Calculated properties

| Formula | Symmetry | Case | experimental value | Theory | Result |
|---|---|---|---|---|---|
| Zn5S2Se3 | I-4m2 | +1.5% biaxial strain in the (100) plane, other dimensions held | - | PET-OMAD-S (machine-learned potential) | E(ε) − E(0) 4.532 meV/atom; average in-plane stress (tensile positive) 2.229 GPa |
| zirconium titanate | Pmn21 | ε_biax = -1% in the (001) plane | - | PET-OMat-S (machine-learned potential) | average volume per atom 12 A^3/atom |
| Li2ScTaCo4 | R-3m | - | - | MACE-MPA-0 (machine-learned potential) | softest optical mode frequency at q = 0 (negative if unstable) 90.85 1/cm |
| tungsten tetraboride | Immm | fixed CrB4 cell | - | DFT-PBEsol | avg. NN distance rNN 1.761 Å; average nearest-neighbor distance at the 12-coordinate W site 2.166 Å |
| potassium tantalum oxide (K3TaO8) | I-42m | (001)-plane biaxial strain: +1.5%, cell clamped out of plane | - | r2SCAN+D3(BJ)-ATM | softest optical mode frequency at q = 0 (negative if unstable) 42.63 1/cm; average ε∞ 2.587; long-wavelength refractive index n∞ averaged over polarisation directions 1.609; optical birefringence (extraordinary minus ordinary) 0.019 |
| MnNi2Co intermetallic | P3m1 | - | - | DFT-PBEsol | density 9.354 g/cm3; avg. NN distance rNN 2.400 Å; unit-cell edge length a 2.449 Å; c-axis lattice parameter 7.907 Å; average nearest-neighbor distance at the 12-coordinate Ni site 2.454 Å |
| zirconium titanium oxide (ZrTi3O8) | Cm | - | - | DFT-PBEsol | calculated bandgap 2.3 eV |
| zirconium aluminum carbide (Zr5Al2C3) | R-3m | - | - | PET-MAD-S 1.6 (machine-learned potential) | Voigt–Reuss–Hill shear modulus 98.89 GPa; E_VRH 235.9 GPa |
| hafnium titanium vanadium nitride (HfTi2V2N5) | Immm | - | - | DFT-PBEsol | unit-cell edge length a 2.985 Å; b-axis length 4.233 Å; c-axis lattice parameter 14.97 Å; density 7.834 g/cm3; avg. NN distance rNN 2.074 Å; shortest N–neighbor distance in the first coordination shell 2.047 Å |
| L12 Fe3Pt | Pm-3m | +2% [001] uniaxial strain, lateral dimensions fixed | unstrained Fe0.75Pt0.25 (alloy, Fm-3m): saturation moment per atom 2.27 μB (experiment) | DFT-PBE | net magnetization 2.1 μB/atom |
| NbWS2Se2 | - | free-standing 2D crystal, +3% in-plane biaxial strain | - | DFT-PBE | calculated bandgap 0.0 eV |
| IrNiCu2 | Cm | - | - | DFT-PBEsol | average volume per atom 12 A^3/atom |